DFT results

| crystal | symmetry | system | experimental value | method | remark | ω$_{max}$(Γ) [cm-1] |
|---|---|---|---|---|---|---|
| TiIrBi | F$\bar{4}$3m | - | - | WC | without LO-TO splitting | 200 |
| InGa$_{3}$P$_{2}$As$_{2}$ | R3m | - | - | r2SCAN meta-GGA | without LO-TO splitting | 365 |
| Y$_{2}$CuAl | Fm$\bar{3}$m | - | - | PET-OMAD-S (machine-learned potential) | without LO-TO splitting | 249 |
| rock-salt zinc telluride | - | - | ZnTe (zinc blende, F-43m): highest zone-centre phonon = 177 cm⁻¹ (single crystal, 300 K, off-resonance Raman) | PET-OMat-S (machine-learned potential) | without LO-TO splitting | 42 |
| La$_{5}$Ag | P4/mmm | - | - | DFT (PBEsol) | without LO-TO splitting | 107 |
| Rb$_{5}$AuO$_{2}$Te | P4/mmm | - | - | SevenNet-l3i5 (machine-learned potential) | without LO-TO splitting | 541 |
| Sc$_{2}$SbTe | R3m | - | - | DFT (PBEsol) | without LO-TO splitting | 230 |
| TiAgCu | I4mm | lattice fixed to that of ZrAgCu | - | SevenNet-l3i5 (machine-learned potential) | without LO-TO splitting | 178 |